First-principles data

With r2SCANh, we obtain for SrIr2S4 (P21/m, No. 11) a calculated direct band gap of 2.09 eV, a calculated density of 6.71 g/cc and a decomposition energy (negative if stable) of 44 meV atom⁻¹.
Calculations on CoTa2F12·2H2O (P1, No. 1) with r2SCAN+rVV10 yield a calculated direct band gap of 2.05 eV.
With HSE06, we obtain for NaMgMoO4(OH) (Pnma) a calculated direct band gap of 5.54 eV, a calculated band gap in the presence of spin-orbit coupling of 5.48 eV, a calculated density of 3.34 g/cc and a decomposition energy (negative if stable) of 1 meV atom⁻¹.
Calculations on CsNi2SiO3(AsO4) (R-3, No. 148) with HSE06 yield a calculated direct band gap of 4.66 eV, a calculated density of 4.89 g/cc and a decomposition energy (negative if stable) of 86 meV atom⁻¹.
Calculations on NaCdInI2Br2 (Pnma) with HSE06 yield a calculated direct band gap of 3.00 eV and a calculated band gap in the presence of spin-orbit coupling of 2.78 eV.
Calculations on KVN2 (R3, No. 146) with HSE06 yield a calculated direct band gap of 1.79 eV.
With HSE06, we obtain for ZnIn2S4 (P4122, No. 91) a calculated direct band gap of 1.87 eV. In the lab, ZnIn2S4 (hexagonal, P63mc) shows a band gap of 2.4 eV (powder, UV-vis diffuse reflectance).
With HSE06, we obtain for NaSiO(OH)3 (P63, No. 173) a calculated direct band gap of 7.16 eV.